Computed values

When unstrained TaTe2 (C2/m) is measured, the volume is 26.32 Å³/atom (diffraction). 1T'-TaTe2 ((001) plane strained biaxially by -0.5%) was studied in rev-vdW-DF2, where its mean atomic volume equals 26 A^3/atom.
HfGe3O8 (Amm2) was studied in SevenNet-l3i5 (machine-learned potential), where its formation energy from the elements equals -1.9 eV per atom.
Within DFT-PBEsol, Ba2TiSnO6 (Pmm2) ((010) plane strained biaxially by +0.5%) (remark: doubtful) is found to have a directionally averaged hole effective mass (harmonic mean) of 1.076 m_0.
Pt7Si4 (Imm2) (at 4 GPa) was studied in optB88-vdW, where its mean atomic volume equals 15 A^3/atom.
Within DFT-PBEsol, IrNiGe2 (Pmn21) is found to have a crystal density of 11.39 g/cm3, a mean nearest-neighbour (NN) spacing of 2.404 Å, a lattice constant a of 3.585 Å, a lattice parameter b of 5.331 Å, a unit-cell edge length c of 6.041 Å and a mean Ir-site bond distance (CN = 10) of 2.633 Å.
Within DFT-PBEsol, HfSi3O8 (Immm) is found to have a theoretical smallest direct gap of 3.527 eV.
Ba2FeNbO6 (P4/mmm) (-0.8% biaxial strain in the (110) plane) was studied in DFT-PBEsol, where its mean atomic volume equals 13 A^3/atom.
WMoP2I2 (P-6m2) was studied in DFT (LDA), where its density of states N(E) averaged over approximately E_F ± 0.2 eV equals 0.775 states/eV per atom.
BrF3 (Cmc21) (uniaxial [001] strain of +3%) was studied in PBEsol+D3, where its directionally averaged hole effective mass (harmonic mean) equals 1.839 m_0.
Within PET-OMat-S+D3(BJ) (machine-learned potential), ZrSn3S8 (R-3m) is found to have a mean atomic volume of 23 A^3/atom.
Within rev-vdW-DF2, TiGe (R-3m) is found to have a formation energy from the elements of 0.3 eV per atom.
In experiments on SiO2 (P3121), the volume is 12.58 Å³/atom (298 K, diffraction). α-quartz SiO2 was studied in PET-OMat-S (machine-learned potential), where its mean atomic volume equals 13 A^3/atom.
GeSi9 (R3m) ((0001) plane strained biaxially by -0.75%) was studied in PET-OMAD-S (machine-learned potential), where its mean atomic volume equals 20 A^3/atom.
Within RPBE, CdSnSi2O7 (C2) (remark: doubtful: it includes the strain energy of another functional's geometry) is found to have a formation energy from the elements of -2.1 eV per atom.
NaCl-type ScBi was studied in DFT-PBEsol, where its mean atomic volume equals 26 A^3/atom.
Within DFT-PBE, VW (Cmmm) ((001) plane strained biaxially by -1%) (remark: doubtful: it includes the strain energy of another functional's geometry) is found to have a strain energy of 9.862 meV/atom.